Computed values

* CdSnGeZnO4 (space group Pm): MACE-MPA-0 (machine-learned potential) (remark: doubtful: the cell and its end members may not have kept one structure) energy of mixing from CdSn2ZnO4 and CdGe2ZnO4 in the Pm structure 34.88 meV/atom
* SrZn2InSi (space group I4mm): r2SCAN resistivity times mean free path, ρλ (along c) 53.15 10⁻¹⁶ Ω m²
* hexagonal lanthanum oxide (space group P-3m1), +5.4% shear strain between [1-100] and [0001]: r2SCAN energy relative to the unstrained cell 9.797 meV/atom, shear stress 3.550 GPa
* Ag3Au2Sn (space group C2): HSE06 calculated band gap 0.00 eV
* WSe4 (space group P4/mcc): r2SCAN formation energy -0.16 eV per atom
* Ba2BeAs2 (space group Cmc21): PBEsol formation energy -0.85 eV per atom
* La2ScSbTe6 (space group Cm): MACE-MPA-0+D3(BJ) (machine-learned potential) lowest optical phonon at the zone centre (negative if imaginary) 38.50 cm⁻¹
* Pb4ZnS5 (space group I4): mTASK calculated band gap 2.19 eV
* NiLi7 (space group Fm-3m): PET-OMat-S (machine-learned potential) formation energy 0.07 eV per atom
* Sc2HfO2 (space group Immm): PBEsol elastic Debye temperature 443.0 K
* NbCo5 (space group Cmmm): LDA net magnetic moment 0.75 μB per atom
* ordered Zn0.25Hg0.75Se0.5Te0.5 (space group Cmm2): LDA calculated band gap 0.00 eV
* CaGe2O5 (space group P-1), +2% biaxial strain in the (100) plane: PBEsol (remark: doubtful: two programs disagree under PBEsol) energy relative to the unstrained cell 7.820 meV/atom
* theta-manganese mononitride: rev-vdW-DF2+SOC calculated band gap 0.00 eV
* magnesium aluminate (space group Cmcm), -0.5% uniaxial strain along [001]: PBEsol lowest optical phonon at the zone centre (negative if imaginary) 111.1 cm⁻¹, mean electronic relative permittivity 3.328, long-wavelength refractive index (mean over directions) 1.824 [lab value: unstrained MgAl2O4 (Fd-3m): electronic permittivity 2.77 (300 K, infrared reflectance); unstrained MgAl2O4 (cubic spinel, Fd-3m): refractive index 1.72 (ceramic)]
* W3Ru (space group Pm-3n): WC density of states within about 0.2 eV of the Fermi level 1.063 states/eV per atom
* ordered Mg0.5Cd0.25Zn0.25Se (space group P-4m2): HSE06 mean electron effective mass 0.17 electron masses
* TaPd (space group P4/nmm), +3% biaxial strain in the (001) plane: PBEsol+SOC density of states within about 0.2 eV of the Fermi level 0.623 states/eV per atom, mean Fermi velocity 3.982 10⁵ m/s
* BeCu2GeSe3S (space group Cm): SOGGA volume 18.9 Å³ per atom
* MgRhNi2C (space group P4/mmm), on the lattice of MgCoNi2C: r2SCAN net magnetic moment 0.00 μB per atom
* gamma-indium monoselenide (space group R3m), +1.2% biaxial strain in the (0001) plane: HSE06+D3(BJ) calculated band gap 0.91 eV [lab value: unstrained InSe (rhombohedral, R3m): band gap 1.32 eV (indirect)]
* chromium diboride (space group P63/mmc): PET-OMat-S (machine-learned potential) (remark: without LO-TO splitting) highest zone-center phonon frequency 1044 cm⁻¹
* tetragonal silver cadmium iodide (space group I-42m), -2.4% biaxial strain in the (100) plane: PBEsol lowest optical phonon at the zone centre (negative if imaginary) 30.92 cm⁻¹, mean electronic relative permittivity 5.164, long-wavelength refractive index (mean over directions) 2.272
* TlSe-type In0.5Ga0.5Te, at 4 GPa: vdW-DF3-opt1 lowest optical phonon at the zone centre (negative if imaginary) 34.30 cm⁻¹
* Pt4AuCu (space group P4/mmm): r2SCAN+rVV10 formation energy -0.03 eV per atom
* ordered Hf0.5Zr0.5Cu (space group P4mm): LAK formation energy -0.12 eV per atom
* MgPt2In (space group I4/mmm), -1.5% biaxial strain in the (001) plane: PBEsol volume 16.0 Å³ per atom
* K2CdSnS4 (space group C2): TASK mean electron effective mass 0.70 electron masses
* ordered Sr0.5Ca0.5O (space group P4/mmm), at 4 GPa: HSE06 calculated smallest direct gap 4.911 eV
* Ag4Al (space group C2/m), on the lattice of Ag4In: r2SCAN density of states within about 0.2 eV of the Fermi level 0.286 states/eV per atom, Drude plasma energy (mean over directions) 8.046 eV, resistivity times mean free path, ρλ (mean over directions) 9.914 10⁻¹⁶ Ω m²
* Y4Ti4Ga3Ge (space group I4mm): HSE03 density of states within about 0.4 eV of the Fermi level 0.713 states/eV per atom, spin polarisation near the Fermi level -10.13 %, largest spin moment on one atom 0.863 μB
* A15 V3Sn: GAM density of states within about 0.2 eV of the Fermi level 1.614 states/eV per atom